DFT results

formula; symmetry; system; lab value; method; remark; result
Ta3Nb2WSi2; C2; -; -; DFT (PBE); -; "density 12.00 g cm⁻³; decomposition energy ΔE_d (compound minus competing phases) 82 meV atom⁻¹; cohesive energy (E_coh) 7.37 eV/atom; N(E_F) 0.65 per eV per atom"
LuHfSbO6; P312; -; -; HSE06 hybrid DFT; -; formation energy per atom -2.76 eV/atom
NdCrB2S; P3m1; -; -; DFT (PBE); 4f moments left out; "maximum local magnetic moment 2.02 Bohr magnetons; volume magnetization μ_0M 0.00 T; abs((N_↑ − N_↓)/(N_↑ + N_↓)) at E_F 0.0 %; energy of the lowest non-ferromagnetic order relative to the ferromagnetic state -68 meV per magnetic atom"
CoNiGa2; Fm-3m; no spin; -; r2SCAN meta-GGA; -; formation energy per atom -0.22 eV/atom
MgAgP; Fddd; -; -; r2SCAN+rVV10; -; formation energy per atom -0.38 eV/atom
PtSeS; P3m1; -; -; r2SCAN+rVV10; -; V/N 19.8 Å³/atom
cubic yttrium oxyfluoride; F-43m; -; YOF (R-3m): band gap 7.2 eV (powder); HSE06 hybrid DFT; -; theoretical E_g^dir 7.56 eV
zinc dibromide; P63mc; -; ZnBr2 (I41/acd): density 4.2 g/cm³ (298 K), cohesive energy 2.36 eV per atom (heats of formation); r2SCAN+rVV10; -; "density 5.00 g cm⁻³; decomposition energy ΔE_d (compound minus competing phases) 42 meV atom⁻¹; cohesive energy (E_coh) 2.52 eV/atom"
KMnCr2Te3; Pm; -; -; DFT (PBE); -; "maximum local magnetic moment 1.71 Bohr magnetons; volume magnetization μ_0M 0.00 T"
TiIrP; F-43m; -; -; DFT (PBE); -; theoretical electronic band gap 0.90 eV
Np2SbO2; I4/mmm; -; -; DFT (PBE); -; "maximum local magnetic moment 3.00 Bohr magnetons; volume magnetization μ_0M 0.87 T; abs((N_↑ − N_↓)/(N_↑ + N_↓)) at E_F 99 %; energy of the lowest non-ferromagnetic order relative to the ferromagnetic state 17 meV per magnetic atom"
RbFe2F7; P-62m; -; -; r2SCAN+U; -; "maximum local magnetic moment 3.81 Bohr magnetons; volume magnetization μ_0M 0.00 T; energy of the lowest non-ferromagnetic order relative to the ferromagnetic state -82 meV per magnetic atom"
Cs2Sn2Se2S3; P-43m; -; -; DD-r2SCANH with spin-orbit coupling; -; theoretical electronic band gap 3.81 eV
MgNbSn; P4/nmm; -; -; DFT (PBE); -; V/N 21.4 Å³/atom
Bi2Th3O8I2; I4mm; -; -; r2SCAN+rVV10; -; formation energy per atom -2.88 eV/atom
shandite (Ni3Pb2S2); -; -; volume 17.51 Å³/atom (diffraction); r2SCAN meta-GGA; -; V/N 17.8 Å³/atom